Computed values

Ge3 Si5 Ti3 W1 (space group P2) by r²SCAN -> average volume per atom 14.5 Å^3/atom
γ-GaSe (space group R3m), -1% biaxial strain in the (0001) plane by PBE+D3(BJ) -> average volume per atom 24.1 Å^3/atom; vs experiment: unstrained GaSe (P63/mmc): volume = 24.13 Å³/atom (diffraction)
O2 Sn1 (space group P4<sub>2</sub>/nmc) by r²SCAN -> average volume per atom 11.4 Å^3/atom; vs experiment: O2 Sn1 (P42/mnm): volume = 11.91 Å³/atom (diffraction)
Zn5HgS6 (space group P3m1) by PBEsol -> average volume per atom 20.2 Å^3/atom
C2 Ge1 Re4 Si1 Y2 (space group Amm2), -1.2% biaxial strain in the (001) plane by PBEsol -> average volume per atom 15.3 Å^3/atom
F12 Ga1 Rb4 V1 (space group P-3m1) by PBEsol -> average volume per atom 17.1 Å^3/atom
Ge1 Sb2 Se1 Te3 (space group Imm2) by PET-OMAD-S (machine-learned potential) -> average volume per atom 29.9 Å^3/atom
TaNb2C3 (space group Immm) by PET-MAD-S 1.6 (machine-learned potential) -> average volume per atom 11.3 Å^3/atom
Ga2AlSb3 (space group Imm2), -2% uniaxial strain along [100] by PBEsol -> average volume per atom 28.5 Å^3/atom
PbWSe4 (space group P2/m) by vdW-DF-cx -> average volume per atom 24.6 Å^3/atom
Li1 P1 Se2 (space group Cc), +2.4% biaxial strain in the (100) plane by PBE -> average volume per atom 22.9 Å^3/atom
Li3 O6 Sb1 V2 (space group C2/m) by PBE -> average volume per atom 10.5 Å^3/atom
Si1 Ta1 (space group I-4m2) by PBE -> average volume per atom 16.9 Å^3/atom
Ag1 Ge2 Y2 (space group P4/mbm) by PET-OMat-S (machine-learned potential) -> average volume per atom 21.9 Å^3/atom
Br1 Cl1 Li1 Rb1 (space group R3m) by PBEsol -> average volume per atom 26.8 Å^3/atom
As3 In4 P1 (space group Cm) by PW91 -> average volume per atom 29.0 Å^3/atom